First-principles data

Co2TeO6 [P312] by r2SCAN+U => ρ_calc 6.02 g/cm³, decomposition energy (negative if stable) 53 meV per atom
CuTeCl [C2] by r2SCAN+rVV10 => formation enthalpy -0.41 eV/atom
BaPa2O6 [I4/mmm] by r²SCAN => theoretical energy gap 2.25 eV
CrTe3 [R-3] by r2SCAN+rVV10 => atomic volume 27.1 Å³ per atom
cobalt chromium bromide (Co2CrBr6) [Pnnm] by r2SCAN+U+rVV10 => atomic volume 24.8 Å³ per atom
lithium magnesium gallium fluoride (LiMgGaF6) [P4_2nm] by HSE => theoretical smallest direct gap 8.76 eV
ordered Na0.5Li0.5ErTe2 [R-3m] by HSE (remark: 4f levels left out) => theoretical energy gap 1.69 eV
lithium strontium antimonide (Li4Sr3Sb4) [Immm] by r²SCAN => net magnetization 0.00 μB per atom
copper scandium tungsten chloride (CuScWCl7) [P-1] by r2SCAN+rVV10 => net magnetization 0.00 μB per atom
Hg3VS2F6 [C2/m] by r2SCAN+rVV10 => ρ_calc 6.51 g/cm³, decomposition energy (negative if stable) -20 meV per atom, atomisation energy per atom 3.42 eV/atom
sodium thulium oxide (NaTmO2) [R-3m] by r²SCAN (remark: 4f moments left out) => net magnetization 0.00 μB per atom
tungsten sulfide tetrachloride (WSCl4) [I4] by GGA-PBE => net magnetization 0.00 μB per atom
monoclinic lithium metavanadate by r²SCAN => ε_elec from r2SCAN 3.66
lutetium vanadate (LuVO4) [P4/nbm] by r²SCAN => formation enthalpy -3.17 eV/atom
dichromium pentafluoride (Cr2F5) [C2/m] by r2SCAN+U => atomic volume 14.9 Å³ per atom [experiment: Cr2F5 (C2/c): volume = 12.85 Å³/atom (diffraction)]
gadolinium cobalt nickel boride (GdCo3NiB4) [Pmn2_1] by r²SCAN => formation enthalpy -0.40 eV/atom